First-principles data

epsilon-FeO(OH) (space group Pmn21); r2SCAN+rVV10; largest atomic magnetic moment: 3.76 μ_B; saturation magnetic polarisation Js: 0.00 T; magnetic energy difference ΔE = E_other − EFM (lowest-energy other order): -293 meV per magnetic atom [experiment: FeO(OH) (Pnma): ordered moment 3.8 μB (powder, for Fe, quoted from Bocquet and Kennedy); FeO(OH) (α, goethite, Pnma): saturation magnetisation 0.0025 T (298 K, approximate, weak ferromagnetism of antiferromagnet)]
HfH (space group P42/mmc); DFT (PBEsol); mass density: 12.29 g/cm3; DOS at EF: 0.39 per eV per atom
orthorhombic Bi2AgSrO6 (space group No. 65), wavelength: 633, thickness: 200; PBEsol, from the optical spectrum; ħω_p (Drude): 2.21 eV
trigonal Th2SiP6O21 (space group No. 165); r2SCAN meta-GGA; net magnetic moment μ: 0.00 μB per atom
Sr4Al6O11Te (space group Cm); r2SCAN meta-GGA; net magnetic moment μ: 0.00 μB per atom
PaSnN3 (space group R3c); optB86b-vdW; net magnetic moment μ: 0.00 μB per atom
tetragonal MnGeS2 (space group No. 123); r2SCAN+rVV10; largest atomic magnetic moment: 4.32 μ_B; saturation magnetic polarisation Js: 0.00 T; abs((N_↑ − N_↓)/(N_↑ + N_↓)) at EF: 0.0 %; magnetic energy difference ΔE = E_other − EFM (lowest-energy other order): -105 meV per magnetic atom
cubic RhOsTi2 (space group No. 225); DFT (PBEsol); electron-phonon-coupling-weighted log-average phonon energy: 15.9 meV; clean-limit London penetration depth: 53 nm; ξ0 (clean limit): 87 nm; superconducting gap variation over the Fermi surface: 51 %; product λ⟨ω²⟩ of EPC constant and mean square phonon frequency: 226 meV²